First-principles data

formula & symmetry & case & method & remark & result & observed \\
\hline
Ta$_4$W$_3$Al & Pmmm & - & SOGGA & - & electronic DOS in a window of about ±0.2 eV centered on the Fermi energy 0.529 states/eV per atom & - \\
LaIr2B2N & I4/mmm & +1.6% uniaxial strain along [001] & SCAN+rVV10 & - & electronic DOS in a window of about ±0.2 eV centered on the Fermi energy 0.185 states/eV per atom; elastic strain energy 2.901 meV atom⁻¹; applied uniaxial stress (σ > 0 for tension) 4.412 GPa & - \\
ScAg2Ga2 & I4/mmm & - & revTPSS & - & electronic DOS in a window of about ±0.2 eV centered on the Fermi energy 0.639 states/eV per atom & - \\
ZrS$_3$ & P2$_1$/m & +1.5% uniaxial deformation along [010] & rVV10 & - & V/N 21.6 Å³ per atom & - \\
BaCuBSe$_3$ & C2/m & - & r²SCAN & - & formation energy from the elements -0.89 eV atom⁻¹ & - \\
Mg3Hf2TiIr3Ga3 & Imm2 & +2.4% biaxial strain in the (001) plane & r²SCAN & - & calculated energy band gap 1.16 eV & - \\
AcCuTeO$_6$ & P312 & - & MACE-MPA-0 (machine-learned potential) & - & V/N 14.3 Å³ per atom & - \\
La2WN4 & Fddd & - & TASK & doubtful & hole effective mass m$_h$* harmonically averaged over directions 1.356 m_0 & - \\
Rb$_2$PdH$_6$ & Fm$\bar{3}$m & -0.8% uniaxial deformation along [110] & r²SCAN & - & elastic strain energy 0.068 meV atom⁻¹; applied uniaxial stress (σ > 0 for tension) -0.159 GPa & - \\
GaAlP$_2$ & P$\bar{4}$m2 & -1.5% uniaxial deformation along [100] & PET-OMat-S (machine-learned potential) & - & elastic strain energy 1.913 meV atom⁻¹; applied uniaxial stress (σ > 0 for tension) -1.967 GPa & - \\
HfZr2Ti3N6 & C2/m & - & PET-OMat-S (machine-learned potential) & - & Voigt–Reuss–Hill shear modulus 139.8 GPa; Young's modulus (Voigt–Reuss–Hill average) 353.3 GPa; highest zone-center phonon frequency of the computed cell 541.2 cm-1; alloy formation enthalpy from the R$\bar{3}$m parent compounds HfTiN$_2$ and ZrTiN$_2$ -0.075 meV atom⁻¹; Poisson's ratio (Voigt–Reuss–Hill average) 0.263; longitudinal sound speed in the polycrystalline material 7.612 km s⁻¹ & - \\
CdI2-type HfSe$_2$ & - & ε$_{biax}$ = -2.4% in the (0001) plane & LDA & - & calculated direct band gap 1.347 eV & unstrained HfSe2 (1T, P-3m1): smallest direct gap = 2.02 eV (reflectivity) \\
MgCd$_2$SeTe$_2$ & C2 & - & r²SCAN & - & V/N 29.0 Å³ per atom & - \\
huanzalaite (MgWO$_4$) & - & - & HSE & - & min. optical phonon freq. at Γ (imag. as negative) 97.40 cm-1 & - \\
ScCu$_4$Zn & F$\bar{4}$3m & - & GGA-PBEsol & - & Poisson's ratio (Voigt–Reuss–Hill average) 0.310; longitudinal sound speed in the polycrystalline material 5.271 km s⁻¹; polycrystalline transverse sound velocity 2.764 km s⁻¹; θ$_D$ from elastic constants 388.5 K & - \\
MoPt$_2$Au$_2$ & P$\bar{3}$m1 & - & LDA (VWN) & - & electronic DOS in a window of about ±0.2 eV centered on the Fermi energy 0.881 states/eV per atom & - \\